Computed values

Q: What does PBEsol give for Pb2TiSnO6 (Pmm2) ((001) in-plane biaxial strain of -0.75%)?
A: The a is 3.968 Å, the b lattice parameter is 7.876 Å, the c lattice constant is 4.191 Å, the ρ is 8.583 g/cm^3, the avg. NN distance r_NN is 2.044 Å and the shortest Pb–X distance (X in the first shell) is 2.499 Å.

Task: estimate the PBE result for In2Ga2N3As (Pm).
Answer: a 5.861 Å, b lattice parameter 3.583 Å, c lattice constant 6.286 Å, ρ 6.114 g/cm^3, avg. NN distance r_NN 2.079 Å and angle between the a and c axes of the conventional cell 90.51 degrees

Q: What does PBE give for C11b WSi2 ((001) in-plane biaxial strain of +1%)?
A: The a is 3.261 Å, the c lattice constant is 7.841 Å, the ρ is 9.562 g/cm^3, the avg. NN distance r_NN is 2.603 Å, the shortest W–X distance (X in the first shell) is 2.625 Å and the maximum first-shell bond length around tungsten is 2.645 Å.
When unstrained WSi2 (I4/mmm) is measured, the density is 9.86 g/cm³. When unstrained WSi2 (tetragonal, I4/mmm) is measured, a = 3.21, c = 7.88 Å.

Q: What does PBE give for La8NiAl3 (P63mc)?
A: The a is 10.83 Å and the c lattice constant is 6.974 Å.

Task: estimate the PBE result for LiOsCa2O6 (Fm-3m).
Answer: a 7.732 Å, ρ 5.364 g/cm^3 and avg. NN distance r_NN 2.068 Å

Q: What does PBE give for HfTiS4 (P-4m2) (external pressure of 12 GPa)?
A: The a is 4.181 Å, the c lattice constant is 6.030 Å, the ρ is 5.586 g/cm^3, the avg. NN distance r_NN is 2.433 Å, the shortest Hf–X distance (X in the first shell) is 2.466 Å and the maximum first-shell bond length around hafnium is 2.466 Å.

Task: estimate the PBE+D3(BJ) result for SnO2 (P63mc) ((0001) in-plane biaxial strain of +3%).
Answer: a 3.329 Å, c lattice constant 8.376 Å, ρ 6.228 g/cm^3, avg. NN distance r_NN 2.144 Å, shortest Sn–X distance (X in the first shell) 2.140 Å and maximum first-shell bond length around tin 2.152 Å
Experiment gives unstrained SnO2 (P42/mnm) a density of 7 g/cm³ (288 to 298 K).

Task: estimate the r²SCAN result for GaAl3As4 (Cm).
Answer: a 14.89 Å, b lattice parameter 4.004 Å, c lattice constant 6.930 Å, ρ 4.091 g/cm^3, avg. NN distance r_NN 2.454 Å and angle between the a and c axes of the conventional cell 117.7 degrees

Task: estimate the r²SCAN result for CsCu2Cl3 (Cmcm).
Answer: a 9.811 Å, b lattice parameter 12.21 Å, c lattice constant 5.263 Å, ρ 3.860 g/cm^3, avg. NN distance r_NN 2.509 Å and shortest Cs–X distance (X in the first shell) 3.502 Å
In the lab, it shows a = 9.49, b = 11.88, c = 5.61 Å (diffraction, on the paper's own axes).

Q: What does r²SCAN give for Ge5Si3 (P3m1)?
A: The a is 3.936 Å, the c lattice constant is 25.85 Å, the ρ is 4.284 g/cm^3, the avg. NN distance r_NN is 2.401 Å, the shortest Si–X distance (X in the first shell) is 2.355 Å and the maximum first-shell bond length around silicon is 2.420 Å.

Q: What does PBEsol give for CuVSSe (Pmm2) ((001) in-plane biaxial strain of +0.5%)?
A: The a is 3.875 Å, the b lattice parameter is 3.882 Å, the c lattice constant is 5.208 Å, the ρ is 4.780 g/cm^3, the avg. NN distance r_NN is 2.294 Å and the shortest Se–X distance (X in the first shell) is 2.412 Å.

Task: estimate the PBE result for Au2SbAsO8 (C2).
Answer: a 8.233 Å, b lattice parameter 6.885 Å, ρ 5.566 g/cm^3, avg. NN distance r_NN 1.868 Å and angle between the a and c axes of the conventional cell 96.57 degrees

Task: estimate the PBEsol result for CoP4 (Immm) (external pressure of 6 GPa).
Answer: a 3.165 Å, b lattice parameter 4.699 Å, c lattice constant 8.868 Å, ρ 4.604 g/cm^3, avg. NN distance r_NN 2.299 Å and shortest Co–X distance (X in the first shell) 2.299 Å

Q: What does r²SCAN give for Ni3C (Pnma)?
A: The a is 4.899 Å, the b lattice parameter is 6.710 Å, the c lattice constant is 4.431 Å, the ρ is 8.577 g/cm^3, the avg. NN distance r_NN is 1.921 Å and the shortest Ni–X distance (X in the first shell) is 1.901 Å.
Measurements on Ni3C (R-3c) find a density of 7.957 g/cm³ (298 K).

Q: What does PBEsol give for In6P3As2Sb (P-4m2) (at 2 GPa)?
A: The a is 4.231 Å, the c lattice constant is 17.91 Å, the ρ is 5.456 g/cm^3, the avg. NN distance r_NN is 2.566 Å, the shortest P–X distance (X in the first shell) is 2.540 Å and the maximum first-shell bond length around phosphorus is 2.542 Å.

Task: estimate the LDA result for AgZn2InSe4 (Pm) ((001) in-plane biaxial strain of -3.6%).
Answer: a 6.520 Å, b lattice parameter 3.901 Å, c lattice constant 7.319 Å, ρ 5.971 g/cm^3, avg. NN distance r_NN 2.423 Å and shortest In–X distance (X in the first shell) 2.484 Å

Task: estimate the PBE+D3(BJ) result for VPt3Se8 (P-3m1) (uniaxial strain ∥ [1-100]: -1%).
Answer: a 7.370 Å, c lattice constant 5.048 Å, ρ 8.809 g/cm^3, avg. NN distance r_NN 2.513 Å, shortest Pt–X distance (X in the first shell) 2.499 Å and maximum first-shell bond length around platinum 2.533 Å

Task: estimate the PBEsol result for Cr3FeAs4 (P2/m).
Answer: a 5.388 Å, b lattice parameter 3.605 Å, c lattice constant 6.136 Å, ρ 7.125 g/cm^3, avg. NN distance r_NN 2.441 Å and angle between the a and c axes of the conventional cell 90.20 degrees

Q: What does PBE give for HoCo2S4 (P4/nbm)?
A: The a is 6.871 Å and the c lattice constant is 5.542 Å.

Q: What does PBE give for GeSiO4 (P21) ((001) in-plane biaxial strain of +0.75%)?
A: The a is 5.118 Å, the b lattice parameter is 5.154 Å, the c lattice constant is 7.137 Å, the ρ is 2.906 g/cm^3, the avg. NN distance r_NN is 1.673 Å and the shortest Ge–X distance (X in the first shell) is 1.753 Å.

Q: What does rVV10 give for Co2AsBr (P3m1) (external pressure of 4 GPa)?
A: The a is 3.560 Å, the ρ is 6.190 g/cm^3, the avg. NN distance r_NN is 2.347 Å and the ⟨d_NN⟩ (Co site, 7-fold coordination) is 2.460 Å.

Q: What does PBE give for Nb3MoCo12 (P4/mmm)?
A: The a is 7.238 Å, the c lattice constant is 3.615 Å, the ρ is 9.486 g/cm^3, the avg. NN distance r_NN is 2.533 Å, the shortest Mo–X distance (X in the first shell) is 2.525 Å and the maximum first-shell bond length around molybdenum is 2.530 Å.

Task: estimate the r²SCAN result for SnHgSeTe (Pmm2) (uniaxial strain ∥ [010]: +3%).
Answer: a 4.419 Å, b lattice parameter 5.943 Å, c lattice constant 4.480 Å, ρ 7.423 g/cm^3, avg. NN distance r_NN 2.857 Å and maximum first-shell bond length around selenium 2.971 Å

Task: estimate the PBE result for GaN.
Answer: a 3.219 Å, c lattice constant 5.244 Å, ρ 5.909 g/cm^3, avg. NN distance r_NN 1.968 Å and shortest distance between gallium and a neighbouring atom 1.968 Å
In experiments on GaN (P63mc), a = 3.189, c = 5.184 Å (α) and the density is 6.1 g/cm³ (wurtzite, 300 K).

Task: estimate the PBEsol result for AgInCuSn (Pm) (-1% uniaxial strain along [001]).
Answer: a 5.523 Å, b lattice parameter 4.246 Å, c lattice constant 6.648 Å, ρ 8.629 g/cm^3, avg. NN distance r_NN 2.699 Å and shortest Ag–X distance (X in the first shell) 2.674 Å

Q: What does PBEsol give for α-Ti (P63/mmc) (uniaxial strain ∥ [0001]: +0.75%)?
A: The a is 2.894 Å, the c lattice constant is 4.623 Å, the ρ is 4.741 g/cm^3, the avg. NN distance r_NN is 2.852 Å, the shortest Ti–X distance (X in the first shell) is 2.852 Å and the maximum first-shell bond length around titanium is 2.894 Å.
Experiment gives unstrained Ti (P63/mmc) a density of 4.5 g/cm³ (298 K). Experiment gives unstrained Ti (hcp (α), P63/mmc) a = 2.95, c = 4.68 Å (293 K, X-ray diffraction).

Task: estimate the PBEsol result for TiTaC2 (R-3m).
Answer: a 3.099 Å, c lattice constant 30.22 Å, ρ 10.02 g/cm^3, avg. NN distance r_NN 2.181 Å, shortest Ta–X distance (X in the first shell) 2.192 Å and maximum first-shell bond length around tantalum 2.215 Å

Task: estimate the rVV10 result for SnGeSeTe (Pm).
Answer: a 4.755 Å, b lattice parameter 4.230 Å, c lattice constant 11.77 Å, ρ 5.583 g/cm^3, avg. NN distance r_NN 2.777 Å and angle between the a and c axes of the conventional cell 91.19 degrees

Task: estimate the PBE result for Sn3GeO8 (C2/m) (uniaxial strain ∥ [100]: -1.5%).
Answer: a 9.297 Å, b lattice parameter 6.341 Å, c lattice constant 4.805 Å, ρ 6.527 g/cm^3, avg. NN distance r_NN 1.988 Å and shortest Sn–X distance (X in the first shell) 2.048 Å

Task: estimate the r²SCAN result for BaSrTi2O6 (I4mm) ((001) in-plane biaxial strain of -1.2%).
Answer: a 5.521 Å, c lattice constant 8.102 Å, ρ 5.603 g/cm^3, avg. NN distance r_NN 2.074 Å, shortest O–X distance (X in the first shell) 1.859 Å and maximum first-shell bond length around oxygen 2.192 Å

Q: What does r²SCAN give for TaNbO5 (Pmn21)?
A: The a is 3.835 Å, the b lattice parameter is 3.918 Å, the c lattice constant is 12.98 Å, the ρ is 6.025 g/cm^3, the avg. NN distance r_NN is 1.877 Å and the shortest O–X distance (X in the first shell) is 1.790 Å.

Task: estimate the PBEsol result for La2ScAlO6 (P4/mmm) (external pressure of 3 GPa).
Answer: a 3.907 Å, c lattice constant 7.688 Å, ρ 6.308 g/cm^3, avg. NN distance r_NN 2.059 Å and ⟨d_NN⟩ (Sc site, 6-fold coordination) 1.981 Å